LaFe4Sb12 (Im-3) by r2SCAN meta-GGA → lattice constant a 9.173 Å; vs observed: a = 9.139 Å
Cs3Cu2I5 (Pnma) by r2SCAN+D3 → lattice constant a 10.150 Å, lattice constant b 11.619 Å, lattice constant c 14.224 Å; vs observed: a = 10.174, b = 11.653, c = 14.362 Å (diffraction, on the paper's own axes)
α-Cd3As2 (I4_1/acd) by vdW-DF3-opt2 → lattice constant a 12.722 Å, lattice constant c 25.671 Å; vs observed: a = 12.67, c = 25.48 Å (α, body-centered tetragonal, single crystal, X-ray Weissenberg photographs)
AlB2-type MnB2 by vdW-DF2 → lattice constant a 3.001 Å, lattice constant c 3.090 Å; vs observed: a = 3.007, c = 3.037 Å (AlB2 type)
Zn2Te3O8 (C2/c) by HSE06+D3 → lattice constant a 12.550 Å, lattice constant b 5.139 Å, lattice constant c 11.658 Å, cell angle β 99.43 degrees; vs observed: a = 12.681, b = 5.2, c = 11.786 Å (single crystal, single-crystal X-ray diffraction, on the paper's own axes)
B2 LuIr by r2SCAN+D4 → lattice constant a 3.325 Å; vs observed: a = 3.33 Å (CsCl type)
YCrO4 (I4_1/amd) by vdW-DF2 → lattice constant a 7.243 Å, lattice constant c 6.401 Å; vs observed: a = 7.112, c = 6.251 Å (diffraction)
Mo2BC (Cmcm) by revPBE → lattice constant a 3.115 Å, lattice constant b 17.537 Å, lattice constant c 3.079 Å
rocksalt ZrN by vdW-DF2 → lattice constant a 4.684 Å; vs observed: a = 4.578 Å
rutile-type MgH2 by r2SCAN meta-GGA → lattice constant a 4.484 Å, lattice constant c 2.997 Å; vs observed: a = 4.517, c = 3.021 Å (rutile, 298 K)
Tl2CeP2S7 (P2_1/c) by optB88-vdW → lattice constant a 9.239 Å, lattice constant b 6.767 Å, lattice constant c 20.637 Å, cell angle β 107.89 degrees
L10 FePt by vdW-DF2 → lattice constant a 2.816 Å, lattice constant c 3.860 Å; vs observed: a = 2.722, c = 3.7 Å